First-principles data

Q: What does r2SCAN give for defect stannite ZnIn2Se4 [I-42m]?
A: The calculated E_gap is 1.35 eV.
Measurements on ZnIn2Se4 (I-42m) find a band gap of 1.82 eV (film, 293 K, optical absorption).